{"formula": "chalcopyrite-type ZnSiP2", "xc": "PBE+D3", "isotropic shear modulus [GPa]": 55.5, "isotropic Young's modulus [GPa]": 139, "isotropic Poisson's ratio": 0.251, "elastic constant C11 [GPa]": 144, "elastic constant C12 [GPa]": 64.4, "elastic constant C13 [GPa]": 69.2}
{"formula": "rhombohedral NdAlO3", "xc": "B3LYP", "remark": "4f levels left out", "computed least direct gap [eV]": 6.28}
{"formula": "BaHgSe2", "sg": "Pmc21", "case": "on the r2SCAN+rVV10 structure", "xc": "mBJ", "computed least direct gap [eV]": 1.47, "measured": "band gap = 1.56 eV (optical diffuse reflectance spectroscopy)"}
{"formula": "α-Sm", "sg": "No. 166", "xc": "HSE06+D3", "lattice constant a [Å]": 3.593, "lattice constant c [Å]": 25.802, "measured": "a = 3.626, c = 26.18 Å (Sm type, rhombohedral, 298 K, hexagonal axes)"}
{"formula": "pyrochlore Yb2Ti2O7", "xc": "vdW-DF3-opt2", "lattice constant a [Å]": 10.047, "measured": "a = 10.02 Å (cubic pyrochlore, 250 K, neutron powder diffraction)"}
{"formula": "orthorhombic Ag2CrO4", "case": "structure relaxed at the r²SCAN level", "xc": "DD-r2SCANH with spin-orbit coupling", "computed least direct gap [eV]": 2.72}
{"formula": "CsSmCdSe3", "sg": "No. 63", "xc": "PBE+D3", "volume [Å³ per atom]": 32, "measured": "volume = 31.66 Å³/atom (153 K, diffraction)"}
{"formula": "hcp Ho", "sg": "No. 194", "xc": "r2SCAN+D4", "isotropic shear modulus [GPa]": 30.9, "isotropic Young's modulus [GPa]": 74.9, "isotropic Poisson's ratio": 0.213, "elastic constant C11 [GPa]": 88.0, "elastic constant C12 [GPa]": 30.0, "elastic constant C13 [GPa]": 17.0, "measured": "shear modulus = 26.7 GPa (hcp), Young's modulus = 67.1 GPa (293 K), Poisson's ratio = 0.255 (hcp), C11 = 76.5 GPa (295 K, measured values compiled by Hearmon), C12 = 25.6 GPa (single crystal), C13 = 20.6 GPa (hcp, single crystal, 300 K)"}